Computed values

In experiments on YNiAl4 (Cmcm), the formation enthalpy is -327 kJ/mol, or -0.5649 eV/atom (high-temperature direct synthesis calorimetry). With DFT-r2SCAN, we obtain for YNiAl4 (space group Cmcm) an energy of formation of -0.6 eV per atom.